DFT results

compound  space group  case  experimental value  method  remark  largest local spin magnetic moment μ_spin [μB]
NdOI  P4/nmm, #129  -  -  PBE+D3  -  3.276
BiTe  P-3m1  neutral Bi vacancy (site 3 of 3), 36-atom cell  -  PBE+D3  -  0.209
TiFeI6  R3, #146  freestanding sheet, 2 layers  -  rVV10  -  3.409
Na2MgSn  P63/mmc, #194  neutral vacant magnesium site (VMg), under +1.5% of biaxial strain in the (0001) plane, 32-atom cell  -  revPBE  -  0.002
CoC2N2S2  C2/m, #12  freestanding sheet, 1 layer  -  rev-vdW-DF2  -  0.771
defect chalcopyrite CdGa2Se4  I-4  neutral Ga vacancy (site 1 of 2), 35-atom cell  -  PBEsol+D3  -  0.427
alpha-Sr2VO4  I4/mmm, #139  neutral interstitial vanadium, 35-atom cell  -  PBEsol  doubtful  1.354
HoN  Fm-3m  (001) surface, 4.8 Å film  -  PBEsol  -  3.805
TiV3O8  Cm, #8  -  -  HSE03  -  0.778
ilmenite-type MnNiO3  R-3  (0001) surface, 4.6 Å film  -  PBEsol  not the ground state; doubtful  2.752
zinc blende aluminium phosphide  -  lead atom occupying an aluminum lattice site (PbAl), 1 in 16  -  PW91  -  0.161
FeTeO4F  C2/c  -  -  PBE  not the ground state  4.179
titanium tribromide  -  freestanding sheet  -  PBEsol  -  0.788
VNiSi  F-43m, #216  -  -  WC  -  0.831
cubic potassium hexafluorochromate(IV)  Fm-3m, #225  -  -  HSE06  -  2.015
Ni2PdAu  Pmm2, #25  -  -  PBE  -  0.700
H4MnO2Br2  C2/m, #12  -  -  TPSS  -  4.466
TiVNb2O8  Immm  -  -  HSE06  -  1.523
manganese pyrovanadate  C2/m, #12  -  Mn2V2O7 (alpha, triclinic, P-1): ordered moment = 5.19 μB (single crystal, for Mn, 4 K, single-crystal neutron diffraction refinement)  r2SCAN+rVV10  -  3.829
MgMnO2  C2/m  -  -  PBEsol  -  4.059
Nb2WVO8  Cmm2, #35  -  -  HSE06  not the ground state  1.475
rhombohedral chromium(III) bromide  -  -  ordered moment = 2.83 μB (rhombohedral BiI3 type, for Cr, polarized neutron diffraction)  rev-vdW-DF2  -  2.905
CdMnBrCl3  -  freestanding sheet  -  PBE  -  4.333
ZnCoBr4  -  freestanding sheet  -  LDA  -  2.360